DFT results

- Sr2YCu3O6, (101) film, about 11 Å thick (on the ordered crystal's own axes), with Au for the outermost Cu: DFT-PBEsol mean density of states in a window of roughly ±0.2 eV centred on EF 0.233 states/eV per atom, spin polarization near the Fermi level 8.46 %, largest local magnetic moment (spin contribution) 0.077 μB
- Nb11W5 (Pm-3m), neutral W vacancy (site 2 of 3), 32-atom cell: DFT-r2SCAN mean density of states in a window of roughly ±0.4 eV centred on EF 1.019 states/eV per atom
- Ge2SeTe, 2D form: DFT-HSE06 theoretical band gap Eg 0.87 eV
- MoVPt2Se8 (P2, monoclinic), 2D form, 2 ML: r2SCAN+rVV10 net magnetic moment μ 0.08 μB/atom
- TiRuZn (I4mm, tetragonal), neutral antisite zinc on the ruthenium sublattice, 27-site supercell: DFT-r2SCAN theoretical HOMO-LUMO gap 0.000 eV
- ZrTa5Mo6 (C2/m, monoclinic), neutral tantalum vacancy defect (site 3 of 3), 24-site supercell: r2SCAN+SOC mean density of states in a window of roughly ±0.4 eV centred on EF 0.954 states/eV per atom
- stannite Cu2ZnSiTe4 (I-42m, tetragonal), substitutional germanium impurity at the zinc site, substituted fraction x = 1/4: SOGGA11-X theoretical widest gap in the density of states around EF 1.466 eV, theoretical HOMO-LUMO gap 1.466 eV [measured: undoped Cu2ZnSiTe4 (tetragonal, I-42m): band gap = 1.47 eV]
- GeSi2 (Pm, monoclinic), substitutional antimony impurity at the silicon site (site 4 of 8), substituted fraction x = 1/16: optB88-vdW (remark: doubtful) energy of substitution 1.10 eV
- NbAu2 (P6/mmm, hexagonal): DFT-r2SCAN a 4.661 angstrom, c 2.747 angstrom [measured: a = 4.61, c = 2.72 Å (diffraction)]
- RbCdIrCl6 (P312, trigonal): r2SCAN+rVV10 atomic volume 29.0 Å3/atom
- Ti3Ni, (001)-oriented slab, t ≈ 8 Å, outermost Ni atoms replaced with Cu: DFT-PBEsol mean density of states in a window of roughly ±0.2 eV centred on EF 1.519 states/eV per atom
- Ni8Cu2Au (C2/m, monoclinic): PET-OMat-S (machine-learned potential) bulk modulus K 184 GPa